First-principles data

Formula & Symmetry & System & Theory & Remark & Result & experimental value \\
\hline
CuZn$_7$Ta$_{16}$O$_{48}$ & C2/m & - & r²SCANh & - & calculated density 8.47 g/cm^3; decomposition energy ΔE$_d$ (compound minus competing phases) 10 meV/atom & - \\
Ta$_3$MoS$_8$ & Pma2 & - & r²SCAN+rVV10 & - & calculated density 6.36 g/cm^3; decomposition energy ΔE$_d$ (compound minus competing phases) 45 meV/atom; cohesive energy 5.75 eV per atom; DOS at E$_F$ 0.21 per eV per atom & - \\
NaCoMnO$_4$ & Pmmn & - & r²SCAN & - & maximum local moment m$_{max}$ 2.53 Bohr magnetons; spontaneous magnetization 0.00 T; energy by which FM order is favored over the best competing order -6 meV per magnetic atom & - \\
RbHfON & P4/nmm & face: (0 0 1) & r²SCAN+rVV10 & - & ⟨γ⟩_Wulff 0.63 J/m^2; percentage of total facet area from the dominant form in the equilibrium morphology 62 %; flatness of the Wulff construction 3.31; elongation of the equilibrium crystal habit 1; sphericity (Wulff construction) 0.70; energy of formation of a 5 nm nanocrystal -2.114 eV per atom & - \\
Ti$_3$W$_2$C$_4$N & Pmma & (011) surface & r²SCAN & on (011), with the saddle 0.90 eV below the gas & kinetic barrier to dissociative adsorption of N$_2$ gas with the r2SCAN meta-GGA 0.00 eV & - \\
CuSnSi3As3 & Cm & - & HSE & - & calculated bandgap 0.00 eV & - \\
ScMg2Rh2 & I4/mmm & - & r²SCAN & - & calculated density 5.93 g/cm^3; decomposition energy ΔE$_d$ (compound minus competing phases) 4 meV/atom; cohesive energy 4.36 eV per atom; DOS at E$_F$ 0.35 per eV per atom & - \\
Sr$_2$BiGaO$_6$ & P2$_1$/c & - & HSE & - & net spin moment 0.00 μ_B/atom & - \\
CsLi$_2$TlSiO$_4$ & Ima2 & - & GGA-PBEsol & - & calculated density 5.63 g/cm^3; decomposition energy ΔE$_d$ (compound minus competing phases) 53 meV/atom & - \\
HfNi2Cu4Ga6 & Immm & - & GGA-PBEsol & - & average volume per atom 13.4 Å³/atom & - \\
TiRh$_3$Al$_2$ & Cmme & - & r²SCAN & - & net spin moment 0.00 μ_B/atom & - \\
Zr$_2$Pt$_2$N & P$\bar{3}$m1 & (01$\bar{1}$2) surface & r²SCAN & - & work function φ 4.01 eV & - \\
CaLaMgGaO5 & P212121 & - & HSE & - & calculated bandgap 4.64 eV & - \\
Os2VGa & Fm-3m & (331) surface & r²SCAN & - & specific surface energy 2.92 J/m^2 & - \\
Zn$_{23}$Cr$_7$TiSnN$_{32}$ & Cm & - & r²SCAN & - & shear modulus of elasticity 66 GPa; E-modulus 175 GPa & - \\
LiMoN$_2$ & R3m & - & r²SCAN & - & incompressibility 166 GPa & - \\
Li$_{23}$N$_8$H & P3m1 & (10$\bar{1}$0) surface & r²SCAN & - & specific surface energy 0.63 J/m^2 & - \\
KY$_2$ThSb$_2$Te$_2$ & P6$_3$/mmc & - & r²SCAN+rVV10 & - & average volume per atom 32.8 Å³/atom & - \\
Mg3Sn3Sb2I12 & P3m1 & - & r²SCAN+rVV10 & - & formation enthalpy -0.76 eV per atom & - \\
elpasolite Cs$_2$KCrF$_6$ & - & - & r²SCAN+U & - & ⟨γ⟩_Wulff 0.41 J/m^2; percentage of total facet area from the dominant form in the equilibrium morphology 41 %; flatness of the Wulff construction 1; elongation of the equilibrium crystal habit 1; sphericity (Wulff construction) 0.96; energy of formation of a 5 nm nanocrystal -3.095 eV per atom & - \\
Hf$_8$Zr$_{12}$O$_{37}$S & P1 & - & r²SCANh & - & net spin moment 0.00 μ_B/atom & - \\
RbK₆Li₅Ba₅Zn₆GeF₃₆ & Cm, No. 8 & - & HSE & - & calculated bandgap 5.42 eV & - \\
CdZnS$_2$ & P$\bar{4}$m2 & - & HSE & - & calculated bandgap 2.52 eV & - \\
Cs16Ag7Bi8RhBr48 & I4/m & - & HSEsol & the magnetic order is undecided & maximum local moment m$_{max}$ 1.50 Bohr magnetons; spontaneous magnetization 0.01 T & - \\
KLi$_2$AgP$_2$O$_7$ & C222$_1$ & - & HSE & - & calculated bandgap 5.07 eV & - \\
Ba$_4$CuZn$_3$Si$_{19}$ & R3c & (10$\bar{1}$0) surface & r²SCAN & - & specific surface energy 0.90 J/m^2 & - \\
Ag$_2$CdGeSe$_4$ & P$\bar{4}$2m & - & r²SCAN+rVV10 & - & average volume per atom 26.0 Å³/atom & - \\
Ag2MgO4 & I41/amd & - & HSE & - & calculated E$_g$^dir 2.56 eV & - \\
calcium carbide & P6$_3$/mmc & - & HSE06+D3 & - & formation enthalpy 0.07 eV per atom & CaC2 (C11, I4/mmm): formation enthalpy = -59.8 kJ/mol (298 K) \\
ScRu2Al2 & I4/mmm & - & r²SCAN & - & net spin moment 0.00 μ_B/atom & - \\
α-molybdenum ditelluride & - & - & r²SCAN & - & average volume per atom 27.0 Å³/atom & volume = 24.96 Å³/atom (diffraction) \\
α-gallium fluoride & - & - & HSE & - & calculated E$_g$^dir 7.45 eV & band gap = 9.8 eV \\